First-principles data

r2SCAN with spin-orbit coupling gives Sr$_2$AuBi (I4/mmm, tetragonal) an E$_{inv}$ (r2SCAN, negative for inverted bands) of 0.84 eV.
r²SCAN gives Th$_2$IrC$_2$ (I4/mmm, tetragonal) a spectral bandwidth of optical hyperbolicity of 0.00 eV, a CIELAB chroma of 5, a L* value of 74, a CIELAB red–green component of 2, a b* (yellowness/blueness) of 5 and a lowest of the three principal plasma energies of 2.80 eV.
PBE predicts that zirconium silicon telluride (P4/nmm, tetragonal) has a volume per atom of 23.3 Å³/atom. In the lab, it shows a volume of 21.66 Å³/atom (295 K, diffraction).
r²SCAN predicts that CsHTe·H$_2$O (P1, triclinic) has an ε$_{elec}$ from r2SCAN of 2.87.